Simulation summary

Fe₃Cr (Pm-3n) / PBEsol (remark: doubtful) / calculated bandgap 0.0 eV
TlY₃ (Pm-3m) / HSE06 / calculated bandgap 0.0 eV
Bi₂O₂Te (I4/mmm) / HSE06 / calculated bandgap 0.4 eV
HgZn₃Se₄ (Pmm2), ordered Pm structure / HSE06 / calculated bandgap 1.5 eV
Ni₇Ca₃SiGe (R3m) / PBEsol / calculated bandgap 0.0 eV
Bi₄Ga₄CdSe (R3m), at 6 gigapascals / r2SCAN / calculated bandgap 0.0 eV
Ta2MoO8 (Cmm2) / HSE06@PBE / calculated bandgap 2.9 eV
Al₃GaBAs₅ (R3m), R3m ordering, 14% unlike pairs / HSE06 / calculated bandgap 1.0 eV
CuInS2 (P1) / AK13 / calculated bandgap 0.2 eV; vs experiment: CuInS2 (chalcopyrite, I-42d): band gap 1.5 eV (298 K)
AuCl₃ (P2₁/c), +1% equibiaxial strain in (001) / GW (G₀W₀@r2SCAN) / calculated bandgap 3.6 eV
NiAs-type AlAs (P63/mmc), -1% uniaxial strain along [0001] / OFR2 / calculated bandgap 0.0 eV; vs experiment: unstrained AlAs (zincblende, F-43m): band gap 2.15 eV (298 K)
AlMnB (C2/m), +1.2% equibiaxial strain in (001) / AM05 / calculated bandgap 0.0 eV
PtFe₄Hf (F-43m), uudd state / LDA / calculated bandgap 0.0 eV
GdPdAl (P-62m) / LDA / calculated bandgap 0.0 eV
Ga₂Fe (Fddd) / HSE06 / calculated bandgap 0.7 eV
Ge3Cl2Br4 (P-3m1), +1.2% biaxial strain in the (0001) plane / B3PW91 / calculated bandgap 3.5 eV
As3Se3O (P63/m) / OFR2 / calculated bandgap 0.0 eV
Ni₂TaB₄ (Immm), at 3 gigapascals / HSE06 / calculated bandgap 0.0 eV
Al₂Rh₂Si (P-3m1) / r2SCAN / calculated bandgap 0.0 eV
Ni₂TaZrSi₄ (P4mm) / r2SCAN / calculated bandgap 0.0 eV
TiWCo5CuAl4 (Pmmm) / r2SCAN / calculated bandgap 0.0 eV
SnHfTe₄ (C2/m) / rev-vdW-DF2 / calculated bandgap 0.0 eV
Li2CdSiS2Se2 (Fmm2) / MS2 / calculated bandgap 2.4 eV
AuCu5Sn6 (C2/m) / optB88-vdW / calculated bandgap 0.0 eV
bismuthinite (Bi2S3) (Pnma), -2% uniaxial strain along [001] / M06 / calculated bandgap 2.8 eV; vs experiment: unstrained Bi2S3 (orthorhombic, Pnma): band gap 1.3 eV
CSe₂ (Pa-3) / rVV10 / calculated bandgap 0.0 eV
Ti2VMoSe8 (Cm) / HSE06 / calculated bandgap 0.0 eV
ZnLiNaS₂ (P3m1) / r2SCAN / calculated bandgap 2.5 eV; vs experiment: ZnLiNaS2 (alloy, P-3m1): band gap 3.41 eV (UV-Vis transmission)
CdAl4P4Se (R3m) / HSE06 / calculated bandgap 2.3 eV
X2-Sc2SiO5 (C2/c), +1.5% biaxial strain in the (001) plane, other dimensions held / GW (G₀W₀@r2SCAN) / calculated bandgap 7.0 eV
SnRu₈Ti₄Ge₃ (Pm-3m) / HSE06 / calculated bandgap 0.8 eV
PbRb₂F₂I₄ (I4/mmm) / r2SCAN / calculated bandgap 0.6 eV